Simulation summary

Crystal; Space group; System; Theory; Remark; Result; experimental value
cadmium sulphide; P63mc; on the lattice of CdSe; GGA-PBE; -; "elastic stiffness c33 56.24 GPa; elastic stiffness c44 16.21 GPa; Poisson's ratio (Voigt–Reuss–Hill average) 0.228; longitudinal sound speed in the polycrystalline material 3.564 km/s; speed of sound (shear waves, polycrystal) 2.117 km/s; Debye temperature from elastic wave velocities 225.2 K"; "unstrained CdS (P63mc): C33 94.4 GPa, Poisson's ratio 0.364 (isotropic average of measured elastic constants), longitudinal speed of sound 4.5 km/s (single crystal, 300 K, piezoelectrically active mode), transverse speed of sound 1.8 km/s (300 K), Debye temperature 210 K (300 K); unstrained CdS (hexagonal, P63mc): C44 14.7 GPa (single crystal, 293 K, ultrasonic)"
PbTe; P63/mmc; -1.5% biaxial strain in the (0001) plane; GGA-PBE; -; average volume per atom 35.4 Å³/atom; unstrained PbTe (Fm-3m): volume 33.60 Å³/atom (diffraction)
ordered AlAs0.5Sb0.5; Cm; -; GGA-PBE; -; N(E) within ~0.2 eV of EF 0.357 states/eV per atom; -
RuMoCN; P-6m2; at 6 GPa; MACE-MPA-0 (machine-learned potential); -; average volume per atom 9.8 Å³/atom; -
ordered NbW0.5Mo0.5; Pmm2; +2% biaxial strain in the (001) plane; GGA-PBE; -; average volume per atom 17.2 Å³/atom; -
YLu2F9; P-3m1; +3% uniaxial strain along [11-20]; WC; -; computed smallest direct gap 7.681 eV; -
ZrIr3Si3Ge; Pm; -; GGA-PBE; -; average volume per atom 16.0 Å³/atom; -
ordered In0.5Al0.5P0.5As0.5; Pmm2; at 0.5 GPa; GGA-PBE; -; "unit-cell parameter a 4.097 Å; lattice parameter b 4.127 Å; lattice parameter c 5.831 Å; crystallographic density Dx 4.172 g/cm^3; ⟨dNN⟩ 2.470 Å; minimum distance from In to its nearest neighbors 2.570 Å"; -
ordered Sn0.2Ge0.2Si0.6; Cm; -; vdW-DF-cx; -; reciprocal of the direction-averaged inverse hole effective mass 0.142 m₀; -
ordered In0.75Ga0.25P0.75As0.25; Pmm2; +2.4% biaxial strain in the (001) plane, other dimensions held; PET-OMat-S+D3(BJ) (machine-learned potential); -; "strain energy 12.00 meV per atom; mean in-plane normal stress in the tension-positive convention 3.058 GPa"; -
ordered MoSe0.25Te1.75; P3m1; -; DFT-LDA; -; ΔHf -0.27 eV/atom; -
Cd3CoS4; Amm2; -; GGA-PBEsol; doubtful: it includes the strain energy of another functional's geometry; ΔHf -0.43 eV/atom; -
Cr2PCl; R3m; -; rev-vdW-DF2; -; "crystallographic density Dx 3.691 g/cm^3; ⟨dNN⟩ 2.426 Å; unit-cell parameter a 3.492 Å; lattice parameter c 21.78 Å; d_avg (Cr site to first-shell neighbours) 2.487 Å"; -
ordered Sn0.25Ge0.25Si0.5O2; Pmmm; -; rigid-ion Morse (force field); -; lowest zone-center optical phonon frequency (negative if imaginary) -152.9 cm-1; -
AlBN2; Pmm2; at 4 GPa; DFT-LDA; -; computed smallest direct gap 2.655 eV; -
PtCu5; P4/mmm; on the lattice of NiCu5; RPBE; -; N(E) within ~0.2 eV of EF 0.381 states/eV per atom; -